DFT results

r2SCAN run on Sr4ON2 in P6_3/mmc finished: total magnetic moment per atom = 0.00 μB/atom
HSE06 run on Au2SrO4 in I4_1/a finished: calculated band gap = 3.28 eV
r2SCAN run on NaFeSe2 in Fddd finished: modulus of rigidity (G) = 10 GPa, Young's modulus E = 25 GPa
r2SCAN+U run on FeNi6O7 in R-3 finished: calculated Eg^dir = 2.23 eV
r2SCAN run on LiMn2Pd3 in C2/m finished: density = 8.37 g/cm³, energy above the convex hull of competing phases = 8 meV atom⁻¹, atomization energy per atom = 3.89 eV atom⁻¹, total density of states (TDOS) at EF = 0.27 per eV per atom
r2SCAN run on V3Fe5Zn2 in I4/mmm finished: total magnetic moment per atom = 0.00 μB/atom
r2SCAN+rVV10 run on (110) Cs3SbTe4 surface in I-43m finished: IP = 3.61 eV
rev-vdW-DF2 run on SnGeS3 in C2/m finished: atomic volume = 28.1 Å³ per atom [lab value: SnGeS3 (P21/c): volume = 24.47 Å³/atom (diffraction)]
r2SCAN run on BiTlRbF6 in P2_1/c finished: modulus of rigidity (G) = 15 GPa, Young's modulus E = 39 GPa
r2SCAN run on MnCuKS2 in I-4m2 finished: degree of spin polarisation of a current flowing in the best direction = 0.00 %, largest altermagnetic band splitting = 0.00 eV, average altermagnetic spin splitting = 0.000 eV
r2SCAN+rVV10 run on YC3N5 in Cm finished: density = 3.22 g/cm³, atomization energy per atom = 6.16 eV atom⁻¹
r2SCAN+rVV10 run on Si3PF in Cmc2_1 finished: modulus of rigidity (G) = 23 GPa, Young's modulus E = 56 GPa
r2SCAN+rVV10 run on PdNi2Fe2As4 in P2_1/m finished: E_form = -0.17 eV atom⁻¹
r2SCAN run on Ru2Co in P-3m1 finished: maximum atomic magnetic moment μ_max = 1.93 μ_B, saturation magnetic polarisation Js = 0.00 T, magnitude of the spin polarisation of the Fermi-level density of states = 0.00 %, energy gain of the FM state over the most stable alternative spin configuration = -9 meV per magnetic atom
r2SCAN run on KBaTaReO6 in F-43m, (110) surface finished: surface energy σ = 1.48 J m-2
HSE06 run on Al2GeO5 in Cmcm finished: atomic volume = 9.8 Å³ per atom